HSE predicts that a Se dopant on a Mg site in orthorhombic MgGeN2 (sublattice concentration 1/8) has an a-axis length of 5.517 angstrom, a b lattice parameter of 6.680 angstrom, a c-axis length of 5.196 angstrom and a change in average atomic volume of 2.306 %.

r²SCAN predicts that a vanadium dopant on a Zr site in Zr2Ni2GaSb (Fdd2) (sublattice concentration 1/8) has an a-axis length of 8.452 angstrom, a b lattice parameter of 8.423 angstrom, a c-axis length of 11.91 angstrom, an average distance from the impurity site to the 10 nearest atoms of 2.754 angstrom and a change in average atomic volume of -1.875 %.

r²SCAN gives Rb2K4SbBi (P-6m2) an a-axis length of 6.324 angstrom and a c-axis length of 10.80 angstrom.

r²SCAN predicts that FeNi7 (P4/mmm) has an a-axis length of 4.955 angstrom and a c-axis length of 3.480 angstrom.

HSE gives a Sn dopant on a Si site (site 1 of 3) in breyite (CaSiO3) (P-1) (sublattice concentration 1/6) an a-axis length of 6.772 angstrom, a b lattice parameter of 6.835 angstrom, a c-axis length of 9.262 angstrom, an average distance from the impurity site to the 4 nearest atoms of 1.935 angstrom and a change in average atomic volume of 3.653 %.

r²SCAN gives a Hf dopant on a Ti site (next to 8 Ru) in Ti4MoRu3 (P4/mmm) (sublattice concentration 1/16) an a-axis length of 3.088 angstrom, a c-axis length of 12.50 angstrom, an average distance from the impurity site to the 8 nearest atoms of 2.706 angstrom and a change in average atomic volume of 1.091 %.

r²SCAN predicts that Ge3SeTe2 (P3m1) has an a-axis length of 4.104 angstrom, a c-axis length of 10.85 angstrom, a mass per unit volume of 5.791 g/cc, a nearest-neighbor distance averaged over all atoms of 2.754 angstrom and a minimum nearest-neighbour distance of 2.671 angstrom.

r²SCAN predicts that pyrite CoS2 has an a-axis length of 5.523 angstrom, a mass per unit volume of 4.850 g/cc, a nearest-neighbor distance averaged over all atoms of 2.166 angstrom and a mean S–neighbor distance (4 nearest neighbors) of 2.263 angstrom. Measurements on it find a = 5.535 Å (pyrite, powder XRD) and a density of 4.82 g/cm³ (cattierite, natural mineral, minor Ni and Fe).

r²SCAN gives Ba2InO4 (I4/mmm) an a-axis length of 4.228 angstrom, a c-axis length of 13.27 angstrom, a mass per unit volume of 6.349 g/cc, a nearest-neighbor distance averaged over all atoms of 2.257 angstrom and a minimum nearest-neighbour distance of 2.114 angstrom.

r²SCAN gives a P dopant on a Ga site in delafossite CuGaO2 (R-3m) (14.3% P substitution) an a-axis length of 3.012 angstrom, a c-axis length of 17.23 angstrom, an average distance from the impurity site to the 6 nearest atoms of 2.126 angstrom and a change in average atomic volume of 3.061 %.

r²SCAN predicts that a Pb dopant on an In site in InGaAl2P4 (Amm2) (sublattice concentration 1/4) has an a-axis length of 3.948 angstrom, a b lattice parameter of 7.955 angstrom, a c-axis length of 11.19 angstrom, an average distance from the impurity site to the 4 nearest atoms of 2.651 angstrom and a change in average atomic volume of 1.204 %.

r2SCAN+D3(BJ) gives a Sb dopant on a W site (site 1 of 3) in NbW3Se7Te (P3m1) (sublattice concentration 1/9) an a-axis length of 3.425 angstrom, a c-axis length of 26.00 angstrom, an average distance from the impurity site to the 6 nearest atoms of 2.745 angstrom and a change in average atomic volume of 2.856 %.

r²SCAN gives Ta8Nb2C5 (P-1) an a-axis length of 3.113 angstrom, a b lattice parameter of 7.326 angstrom and a c-axis length of 9.613 angstrom.

r²SCAN gives an Au dopant on a Pt site (next to 11 Pt and 1 Ti) in TiPt8 (I4/mmm) (12.5% Au substitution) an a-axis length of 8.397 angstrom, a c-axis length of 3.934 angstrom, an average distance from the impurity site to the 12 nearest atoms of 2.823 angstrom and a change in average atomic volume of 1.675 %.

r²SCAN predicts that TaVCrC2 (R3m) has an a-axis length of 2.993 angstrom and a c-axis length of 20.60 angstrom.

HSE gives TiSi6C7 (Imm2) an a-axis length of 3.100 angstrom, a b lattice parameter of 21.91 angstrom and a c-axis length of 4.393 angstrom.